First-principles data

r2SCAN+rVV10 predicts that cubic MgPtTe (space group F-43m, cubic) has an energy of formation of -0.7 eV per atom. DFT (PBE) gives cubic NaBa4B3N6 (space group Im-3m, cubic) an energy of formation of -1.0 eV per atom. DFT (r2SCAN) gives tetragonal TiCoAuZn (space group P4/nmm, tetragonal) an energy of formation of -0.4 eV per atom. r2SCANh predicts that monoclinic vanadium(IV) oxide (VO2) (space group P21/c, monoclinic) has an energy of formation of -2.7 eV per atom. Measurements on VO2 (P21/c) find a formation enthalpy of -715.5 kJ/mol (298 K). DFT (PBE) predicts that cubic germanium(IV) oxide (GeO2) (space group I-43m, cubic) has an energy of formation of -1.6 eV per atom. In experiments on GeO2 (hexagonal, α-quartz type, P3121), the formation enthalpy is -132.3 kcal/mol (298 K). DFT (r2SCAN) predicts that monoclinic Sr2CdWO6 (space group C2/m, monoclinic) has an energy of formation of -2.6 eV per atom. DFT (PBEsol) gives orthorhombic LiCuGe (space group Cmcm, orthorhombic) an energy of formation of -0.2 eV per atom. DFT (r2SCAN) gives orthorhombic indium monoantimonide (InSb) (space group Pmma, orthorhombic) an energy of formation of 0.0 eV per atom. Experimentally, InSb (F-43m) has a formation enthalpy of -30.5 kJ/mol. DFT (r2SCAN) predicts that orthorhombic potassium pentafluorotellurate(IV) (KTeF5) (space group Pbcm, orthorhombic) has an energy of formation of -2.6 eV per atom. DFT (r2SCAN) gives YCu3Te3 (space group R-3) an energy of formation of -0.6 eV per atom. r2SCAN+rVV10 predicts that tetragonal PbAl2S4 (space group I422, tetragonal) (spin polarization neglected) has an energy of formation of -1.1 eV per atom. LAK predicts that hexagonal trirubidium phosphide (Rb3P) (space group P63/mmc, hexagonal) has an energy of formation of -0.3 eV per atom. r2SCAN+rVV10 predicts that orthorhombic Na2AgSb (space group Cmcm, orthorhombic) has an energy of formation of -0.4 eV per atom. r2SCAN+rVV10 gives trigonal tungsten(IV) telluride (WTe2) (space group P-3m1, trigonal) an energy of formation of -0.1 eV per atom. Experimentally, WTe2 (Pmn21) has a formation enthalpy of -38 kJ/mol (single crystal, 298.15 K, fluorine combustion calorimetry). DFT (r2SCAN) gives cubic Ti3Tc (space group Fm-3m, cubic) an energy of formation of -0.2 eV per atom. r2SCAN+rVV10 predicts that orthorhombic BaAuBr (space group Pnma, orthorhombic) has an energy of formation of -1.4 eV per atom. DFT (PBE) gives rhombohedral Zr7Ge2As2Te6 (space group R-3m, rhombohedral) an energy of formation of -0.9 eV per atom. r2SCAN+U predicts that monoclinic FeNbI6 (space group C2, monoclinic) has an energy of formation of -0.5 eV per atom. DFT (r2SCAN) gives tetragonal Pt7Pb (space group I4/mmm, tetragonal) an energy of formation of 0.0 eV per atom. DFT (r2SCAN) gives trigonal LiHfSe2 (space group P3m1, trigonal) an energy of formation of -1.5 eV per atom. DFT (r2SCAN) gives VCr3 (space group Fm-3m) an energy of formation of 0.0 eV per atom. r2SCAN+rVV10 predicts that orthorhombic BiInSe3 (space group Cmc21, orthorhombic) has an energy of formation of -0.5 eV per atom. DFT (r2SCAN) gives NdAu5As2 (space group P21/m) an energy of formation of -0.4 eV per atom. DFT (r2SCAN) predicts that calcium ferrite-type NaV2O4 has an energy of formation of -2.6 eV per atom. DFT (PBE) predicts that cubic Nb6CoRh (space group Pm-3, cubic) has an energy of formation of -0.2 eV per atom. r2SCAN+rVV10 gives orthorhombic LiMnAs (space group Pnma, orthorhombic) an energy of formation of -0.7 eV per atom. r2SCANh gives sulvanite-type copper niobium sulfide an energy of formation of -0.8 eV per atom. DFT (r2SCAN) gives ThFeAl (space group P-62m) an energy of formation of -0.2 eV per atom. DFT (r2SCAN) predicts that Mn2AlReO6 (space group P21/c) has an energy of formation of -2.1 eV per atom. r2SCAN+U gives Mg2Cr(PO4)2 (space group P21/c) an energy of formation of -2.7 eV per atom. DFT (r2SCAN) predicts that orthorhombic Ag2PbGeS4 (space group Pmn21, orthorhombic) has an energy of formation of -0.4 eV per atom. Experiment gives Ag2PbGeS4 (phase not stated) a formation enthalpy of -0.3933 eV/atom (298 K, saturated solid solution based on the compound, extrapolated from 240-290 C, EMF). r2SCAN+rVV10 predicts that orthorhombic SrMnSb2 (space group Pnma, orthorhombic) has an energy of formation of -0.8 eV per atom.